Calculated properties

At the AM05 level, the (11-20) surface of CoCu (R-3m) (4.9 Å film) shows a net moment of 0.8 μB per atom. According to PET-MAD-S 1.6 (machine-learned potential), Ba2ZrTiO6 (Fm-3m) has a volume of 14 Å³ per atom. According to MACE-MPA-0 (machine-learned potential), BeVMn(010) surface (Ama2) (3.9 Å thin film) has a surface energy of 2.5 J/m². According to PBE, a neutral gallium vacancy in InGaAl2N4 (Pmm2) (32 atoms per supercell) has a net spin moment of the cell of 3 μB and a largest spin moment on one atom of 0.440 μB. At the PBE+D3(BJ) level, ordered Mg0.5Zn0.5Cl2 (C2/m) (remark: without LO-TO splitting) shows a top optical phonon of 326 cm⁻¹. According to r²SCAN, CaMgSnPBr3 (Pmmm) has an energy of formation of -1.2 eV per atom. At the PBE level, the (11-20) surface of AuInTe2 (R3m) (6.8 Å film) (remark: doubtful: it includes the strain energy of another functional's geometry) shows a surface energy of 0.2 J/m². At the PBEsol level, neutral boron at an interstitial site in NiTi2 (Fm-3m) (24 atoms per supercell) shows a largest shift of a host atom of 0.182 Å. At the LDA level, the (11-20) surface of CoAg (P-6m2) (5.3 Å film) shows a work function of 4.4 eV. According to r²SCAN, MgCdHg3S5 (Imm2) has a lattice constant a of 4.160 Å, a lattice constant b of 4.160 Å, a lattice constant c of 29.10 Å, a density of 5.926 g/cm³, a mean distance to the nearest neighbour of 2.526 Å and a shortest distance between two atoms of 2.457 Å. At the PBEsol level, NaC(110) surface (I41/acd) (11.9 Å thin film) shows an electron affinity of 1.8 eV. According to r2SCAN+SOC, ordered CuTe0.5Se0.5 (P-6m2) (remark: doubtful: it includes the strain energy of another functional's geometry) has an energy of formation of 0.0 eV per atom. According to PBE, Ga2Al2Sb3As (Pm) has an energy of formation of -0.2 eV per atom. At the LDA level, ordered NiGe0.5Si0.5(001) surface (P21/m) (5.7 Å thin film) shows a density of states within about 0.2 eV of the Fermi level of 0.485 states/eV per atom. At the PBE0@PBE level, α-cristobalite-like CO2(100) surface (P41212) (8.0 Å thin film) shows an electron affinity of 2.6 eV. At the PET-OMat-S (machine-learned potential) level, a neutral gallium-on-antimony antisite defect in GaBNSb (P3m1) (36-site supercell, all Δμ = 0 relative to the elemental phases) shows a defect formation energy of -0.2 eV. At the PET-MAD-S 1.6 (machine-learned potential) level, Pb2CGe(11-20) surface (R3m) (6.2 Å thin film) shows a surface energy of -0.2 J/m². At the HSE06@PBE level, Ge4SnSiN8 (P1) shows a calculated band gap of 2.7 eV. According to PBE, wurtzite ZnO(10-10) surface (P63mc) (11.4 Å thin film) has an electron affinity of 4.9 eV. Experiment gives it an electron affinity of 4.6 eV (single crystal, (10-10) face, sputtered and annealed, extrapolated to time zero after annealing, ARUPS). At the LDA+U level, a substitutional magnesium impurity at the lithium site (site 2 of 2) in Li4GeSiS6 (Cm) (1/12 substitution) shows a net spin moment of the cell of 0.994 μB and a largest spin moment on one atom of 0.203 μB. At the PBEsol level, a neutral oxygen vacancy (next to 2 Ge and 1 Si) in ordered Ge0.5Si0.5O2 (P-421m) (24 atoms per supercell) shows a calculated widest gap near the Fermi level of 2.774 eV and a calculated gap between filled and empty levels of 2.774 eV. According to PBE, a neutral zinc vacancy (site 2 of 6) in ordered ZnS0.5Se0.5 (P3m1) (36 atoms per supercell) (remark: doubtful) has a net spin moment of the cell of 0.487 μB and a largest spin moment on one atom of 0.049 μB. At the HSE06 level, ordered Sc0.75Al0.25N(11-20) surface (R-3m) (4.7 Å thin film) shows a calculated band gap of 0.9 eV. At the PBEsol level, B2NP (P3m1) shows a lattice constant a of 2.876 Å, a lattice constant c of 4.854 Å, a density of 3.180 g/cm³, a mean distance to the nearest neighbour of 1.689 Å and a shortest distance between two atoms of 1.590 Å. At the PBEsol level, the (11-20) surface of GaAlAs2 (P3m1) (8.0 Å film) shows a calculated band gap of 1.5 eV. At the PBE level, NaLi3V4O12 (C2) shows an energy of formation of -2.3 eV per atom. According to SevenNet-l3i5 (machine-learned potential), fluorite-type Al2Cu(110) surface (8.1 Å thin film) has a surface energy of 1.2 J/m². At the PBE level, PdNi (R-3m) shows a volume of 13 Å³ per atom. At the PBE level, a substitutional tin impurity at the aluminum site (site 2 of 2) in Al2GaP3 (P3m1) (1/8 substitution) shows a lattice constant a of 3.926 Å, a lattice constant c of 9.574 Å, a mean distance from the doped site to its 4 nearest neighbours of 2.559 Å and a change in volume per atom of 2.128 %. According to PBEsol, a substitutional indium impurity at the magnesium site (8-fold site) in ordered LiMg0.75Cd0.25 (R-3m) (1/12 substitution) has a density of states within about 0.4 eV of the Fermi level of 0.364 states/eV per atom. According to PBEsol, YIn2AlO6 (R3) has a lattice constant a of 5.415 Å and a lattice constant c of 13.90 Å. At the PBEsol level, CaH2 (P42/mnm) shows a volume of 15 Å³ per atom. In the lab, CaH2 (Pnma) shows a volume of 12.23 Å³/atom (293 K, diffraction).